Computed values

According to HSE06+D3, stibnite Sb2S3 in Pnma (+1.5% shear strain between [001] and [010]) has a mean nearest-neighbour distance of 2.485 Å, a minimum distance from Sb to its nearest neighbors of 2.447 Å and a longest Sb bond length in the first coordination shell of 2.831 Å. At the SevenNet-l3i5 (machine-learned potential) level, Al8Ga4PtCoY2 in I4/mmm shows a mean atomic volume of 18.1 Å³/atom. At the HSE06 level, TaNb2Cr2N5 in Imm2 (at 15 GPa) shows a calculated band-gap energy of 0.00 eV. According to LDA, W3Ir in Pm-3n has a DOS within ~0.2 eV of E_F of 0.987 states/eV per atom. When unstrained CoPd3 (alloy, Fm-3m) is measured, the ordered moment is 2 μB (for Co, neutron diffuse scattering). At the LDA level, CoPd3 in P63/mmc (+1.5% biaxial strain in the (0001) plane, other dimensions held) shows a DOS within ~0.2 eV of E_F of 1.482 states/eV per atom, a spin polarization ratio near the Fermi energy of -74.70 % and a maximum atom-resolved spin moment of 2.130 μ_B. According to WC, InCu2Pd4Y in R-3m (remark: doubtful: it includes the strain energy of another functional's geometry) has an E_form of -0.49 eV per atom. According to r2SCAN+D3(BJ), SiSe2 in P-3m1 (+0.75% biaxial strain in the (0001) plane) has a CBM effective mass of 0.32 m_0. At the PBEsol level, Ta7VAu4 in I4mm shows a mean atomic volume of 17.0 Å³/atom. According to HSE12s, Mo5WN3 in P3m1 has a mean atomic volume of 11.7 Å³/atom. According to PBEsol+DMFT, Sn2NbS5Se in P3m1 has a max. long-lived d moment (PM state) of 0.239 μ_B, a maximum short-time (τ = 0) d-shell moment of 1.700 μ_B and a quasiparticle mass enhancement of 1.177. According to optPBE-vdW, C3Te2 in Cmce (at 4 GPa) has a DOS within ~0.4 eV of E_F of 0.434 states/eV per atom. At the PBEsol level, BaSbH in P1 (+1.5% biaxial strain in the (010) plane) shows a calculated band-gap energy of 0.27 eV. According to HSE06+D3, SiBr3At in Pmn21 has a lattice parameter a of 8.667 Å, a lattice parameter b of 7.199 Å, a unit cell dimension c of 6.714 Å, a density of 3.788 g cm⁻³ and a mean nearest-neighbour distance of 2.261 Å. According to r²SCAN, PtRuGeSi in Pm has a calculated band-gap energy of 0.00 eV. At the HSE06 level, In2CuNi2 in P3m1 (remark: without LO-TO splitting) shows an ω_max(Γ) of 240 1/cm. In the lab, CO2 (Pa-3) at ambient pressure shows a volume of 14.82 Å³/atom (150 K, diffraction). According to PET-MAD-S 1.6+D3(BJ) (machine-learned potential), CO2 in Pbcn (at 1 GPa) has a mean atomic volume of 13.2 Å³/atom. According to PBE0, PbH4 in C2/c (at 2 GPa) has a calculated band-gap energy of 5.09 eV. At the SevenNet-l3i5 (machine-learned potential) level, PbCa2SrTe4 in P2/m shows an incompressibility of 33 GPa. According to vdW-DF2, C2H4N2S2 in P21/c (at 1 GPa) has a CBM effective mass of 1.64 m_0. At the PET-OMat-S+D3(BJ) (machine-learned potential) level, C7H8Te in P21 (remark: doubtful: it relaxed to a cell whose proportions differ from the given one's by over 8%) shows a mean atomic volume of 10.9 Å³/atom. According to SevenNet-l3i5 (machine-learned potential), Bi3SbO2S4 in Cm (at 3 GPa) has a mean atomic volume of 21.2 Å³/atom. According to PBEsol, CrTiHf2N4 in Pmm2 (-0.8% biaxial strain in the (100) plane) has a DOS within ~0.2 eV of E_F of 0.392 states/eV per atom, a spin polarization ratio near the Fermi energy of 4.43 %, a maximum atom-resolved spin moment of 2.050 μ_B, a strain energy of 2.619 meV per atom and an average in-plane stress (σ_xx + σ_yy)/2 (tensile > 0) of -4.579 GPa. According to r²SCAN, Al3In2Sc2N7 in Cm (-2.4% uniaxial strain along [010]) has a longest Sc bond length in the first coordination shell of 2.344 Å and a mean lateral strain ε_lat of 0.819 %. In experiments on HgF (I4/mmm), the density is 8.73 g/cm³ (288 K). According to HSE06+D3, HgF in I4/mmm has a density of 9.485 g cm⁻³. At the PBEsol level, Rh3Zr2Y2 in R-3m (-1% biaxial strain in the (0001) plane) shows a DOS within ~0.2 eV of E_F of 0.707 states/eV per atom, a strain energy of 1.757 meV per atom and an average in-plane stress (σ_xx + σ_yy)/2 (tensile > 0) of -1.195 GPa. According to PBEsol, Pd3SrGe in Imma has a mean atomic volume of 20.3 Å³/atom. At the r²SCAN level, Ir8Fe in I4/mmm shows a DOS within ~0.2 eV of E_F of 0.887 states/eV per atom, a spin polarization ratio near the Fermi energy of 13.43 %, a Hill-averaged shear modulus G_H of 204.7 GPa, a VRH-averaged elastic modulus E of 512.0 GPa, an elastic modulus C11 of 641.0 GPa and an elastic modulus C12 of 150.5 GPa. According to HSE06, Au4Nb in R-3m has an E_form of 0.00 eV per atom. At the MACE-MPA-0 (machine-learned potential) level, Eu2O2Te in P-3m1 (remark: without LO-TO splitting) shows an ω_max(Γ) of 340 1/cm. At the PBEsol level, CrCu5 in Cmmm (on the lattice of CrNi5) shows a DOS within ~0.2 eV of E_F of 0.510 states/eV per atom, a spin polarization ratio near the Fermi energy of 5.16 %, a maximum atom-resolved spin moment of 2.836 μ_B and an atomic orbital magnetic moment (most magnetic element) of -0.012 μ_B. According to PET-OMat-S (machine-learned potential), SnNiAu2 in P4/nmm has an elastic modulus C44 of 4.10 GPa, a VRH Poisson's ratio of 0.456, a polycrystalline P-wave velocity of 2.989 km/s, a transverse sound velocity v_t of the polycrystalline aggregate of 0.852 km/s and a Debye temperature Θ_D from the average sound velocity of 112.0 K. At the LAK level, Os2Fe4GaSn in Amm2 (+2.4% biaxial strain in the (010) plane, other dimensions held) shows a net magnetization of 1.64 μB per atom.